Within DFT (PBEsol), Al2Co6Fe3In (Immm) (-2.25% strain along [100], no Poisson relaxation) is found to have an average nearest-neighbour interatomic distance of 2.406 angstrom, a minimum distance from In to its nearest neighbors of 2.500 angstrom and a maximum first-shell In–neighbour separation r_max of 2.874 angstrom.
Within r2SCAN meta-GGA, Mo5Pd (Cmmm) (on the lattice of Nb5Pd) is found to have a calculated E_gap of 0.00 eV.
Within PET-OMat-S (machine-learned potential), Ga2Hg2S3Te (Pm) (remark: without LO-TO splitting) is found to have a highest Γ-point phonon frequency of 323 cm^-1.
Within SevenNet-l3i5 (machine-learned potential), Co4FeRe5 (P4/mmm) is found to have a wavenumber of the lowest-lying optical phonon at the Brillouin zone centre (negative if imaginary) of 50.39 cm^-1.
Within DFT (PBEsol), nickel tungsten oxide (P2/c) (at 4 GPa) is found to have a maximum site-projected spin moment of 1.492 μB. Experiment gives NiWO4 (P2/c) at ambient pressure an ordered moment of 2.25 μB (single crystal, for Ni, single-crystal neutron diffraction).
Nb2PdS6 (C2/m) (uniaxial strain ∥ [010]: -1%) was studied in rev-vdW-DF2, where its DOS within ~0.2 eV of E_F equals 0.171 states/eV per atom.
CaCo2Sn7 (I4/mmm) was studied in r2SCAN meta-GGA, where its formation energy equals -0.08 eV/atom.
Within HSE06 hybrid DFT, Nb3Mo13 (Amm2) (at 10 GPa) is found to have an atomic volume of 15.2 Å3/atom.
Ag5Eu4Sr (P4/mmm) (lattice parameters set to SrCa4Ag5 values) was studied in DFT (PBEsol), where its average nearest-neighbour interatomic distance equals 3.172 angstrom and its mean bond length between the Eu site and its 14 nearest neighbours equals 3.385 angstrom.
Within r2SCAN+rVV10, GeSi4C (Imm2) (remark: doubtful: it includes the strain energy of another functional's geometry) is found to have a formation energy of 0.17 eV/atom.
Bi2Sb4O8BrCl (I4/mmm) was studied in DFT (PBEsol), where its elastic stiffness constant C13 equals 36.61 GPa, its elastic stiffness constant C33 equals 91.20 GPa, its elastic stiffness constant C44 equals 25.71 GPa, its VRH Poisson's ratio equals 0.282, its polycrystalline longitudinal elastic wave velocity v_l equals 4.208 km/s and its transverse wave speed c_T in a polycrystalline solid equals 2.318 km/s.
Within DFT (PBEsol), delafossite copper indium oxide (shear strain of +1.5% between the [1-100] and [11-20] directions) is found to have a calculated smallest direct gap of 0.693 eV.
Cs2F6FeRb (I4/m) was studied in PET-OMat-S (machine-learned potential), where its wavenumber of the lowest-lying optical phonon at the Brillouin zone centre (negative if imaginary) equals 25.65 cm^-1.
Within AM05, Cs2PSbZn2 (P-6m2) (P-6m2-type order, 50% pairs of dissimilar atoms) (remark: doubtful: it includes the strain energy of another functional's geometry) is found to have an energy difference ΔE with respect to the P-6m2 arrangement having 0% dissimilar-atom pairs of -31.67 meV/atom.
Within vdW-DF, FH4Na5 (R-3m) (-0.5% isotropic strain within the (0001) plane) is found to have an atomic volume of 14.1 Å3/atom.
Ge3Hf4SiTi2 (Amm2) (uniaxial strain ∥ [100]: +2.4%) was studied in DFT (PBEsol), where its atomic volume equals 17.5 Å3/atom.
MnP-type NiSi (Pnma) (+3.6% shear strain between [001] and [100]) was studied in r2SCAN meta-GGA, where its average nearest-neighbour interatomic distance equals 2.263 angstrom, its minimum distance from Ni to its nearest neighbors equals 2.235 angstrom and its maximum first-shell Ni–neighbour separation r_max equals 2.702 angstrom.
Zn6S5Se (R3m) was studied in DFT (PBEsol), where its atomic volume equals 19.7 Å3/atom.
Br3CaIn (R3m) (lattice parameters set to CaInCl3 values) was studied in DD-RSH-CAM, where its calculated smallest direct gap equals 5.199 eV.
CrFe2Ru (P4/mmm) was studied in DFT (PBEsol) (remark: doubtful), where its DOS within ~0.2 eV of E_F equals 1.141 states/eV per atom, its mean Fermi speed equals 3.434 10⁵ m/s, its spin polarization near E_F equals -32.91 % and its maximum site-projected spin moment equals 1.300 μB.
InPd2Pt3 (Fddd) was studied in DFT (PBEsol), where its DOS within ~0.4 eV of E_F equals 0.832 states/eV per atom.
BiHfLaO6 (P312) was studied in MACE-MPA-0 (machine-learned potential), where its atomic volume equals 15.4 Å3/atom.
GeMg8O16Si3 (Pm) was studied in DFT (PBEsol), where its atomic volume equals 10.5 Å3/atom.
Within r2SCAN-L, Ga5Te6 (C2/m) is found to have a formation energy of -0.22 eV/atom.